Calculated properties

Formula; Symmetry; experiment; Functional; Remark; Atomic volume [Å³ per atom]
HgPbSn₄TeSSe₄; Cmmm; -; PBEsol; -; 26.4
CaF2; Fm-3m; volume = 13.59 Å³/atom (diffraction); LDA; -; 12.7
BaCa₂MgSnSiO₈; P3; -; MACE-MPA-0 (machine-learned potential); -; 14.0
TaRuNiPt; Pmmm; -; MACE-MPA-0 (machine-learned potential); -; 14.4
Ca₂HgSn; Fm3̄m; -; r2SCAN+SOC; -; 27.6
Ru₃RhCo₃; R3m; -; r2SCAN; doubtful; 12.7
PtZn₄Ag₄; Cm; -; PET-OMat-S (machine-learned potential); -; 16.2
YGe; I41/amd; -; r2SCAN; -; 22.8
Ti₂In₂AgAl₃; Pmmm; -; PBEsol; -; 17.1
Hf₄Zr₃Ti₃Cu₂; R3̄m; -; r2SCAN; -; 19.6
YPd₆Zn₅; Cmmm; -; PBEsol; -; 14.8
AcHO₂; P2₁/m; -; SevenNet-0 (machine-learned potential); -; 15.4
Zr₂InN; R3̄m; -; PBEsol; -; 17.0
CaZr₄Zn₅; P4/mmm; -; vdW-DF-C09; -; 18.6
Ta₅Mn; Cmmm; -; PET-OMat-S (machine-learned potential); -; 17.0
ZrTa₂; P6₃/mmc; -; PET-MAD-S 1.6 (machine-learned potential); -; 20.3
Sr2RuGa; R3m; -; PBEsol; -; 31.7
ordered GaTe₀.₃₇₅Se₀.₆₂₅; Cm; -; PET-OMAD-S+D3(BJ) (machine-learned potential); -; 24.7
YScO₄; Cm; -; SevenNet-0 (machine-learned potential); -; 12.1
V₂In; I4/mmm; -; PBEsol; -; 15.5
AlGa₃PAs₂Sb; P1; -; GFN1-xTB (tight binding); -; 24.1
Ba₆Mg₆As₅PH₆; P31m; -; PET-MAD-S 1.6 (machine-learned potential); -; 22.4
BaGe₃Se₄; Pm; -; PBEsol; -; 25.2
ordered Mo₀.₅W₀.₅Ni₄; P2/m; -; PET-OMat-S (machine-learned potential); -; 12.0